Simulation summary

compound; symmetry; functional; volume per atom [Å3/atom]; experiment
trigonal As2Ge6P6Se3; P31m, no. 157; r2SCAN+D4; 24; -
rhombohedral Ge2Li2Te3; R-3m, no. 166; HSE06+D3; 23; -
tetragonal ordered Mg0.25Zn0.75Te; I-42m, no. 121; r2SCAN+rVV10; 29; -
tetragonal BRu; I41md, no. 109; DFT-r2SCAN; 10; -
monoclinic PdSe3Si; C2/m, no. 12; r2SCAN+rVV10; 24; -
orthorhombic C7Ca; Cmmm, no. 65; DFT-PBEsol; 10; -
YPd5Zn2; I4/mmm; DFT-r2SCAN; 16; -
triclinic Hf3K2O8; P-1, no. 2; r2SCAN0; 15; -
trigonal ordered In0.5Ga2.5N2; P3m1, no. 156; DFT-r2SCAN; 14; -
monoclinic AlCuF5; C2/c, no. 15; r2SCAN+U+rVV10; 11; -
monoclinic CuMoO4; P21/c, no. 14; r2SCAN+U; 14; CuMoO4 (P-1): volume = 11.13 Å³/atom (diffraction)
chalcopyrite-type GeP2Zn; -; r2SCANh; 20; volume = 20.05 Å³/atom (diffraction)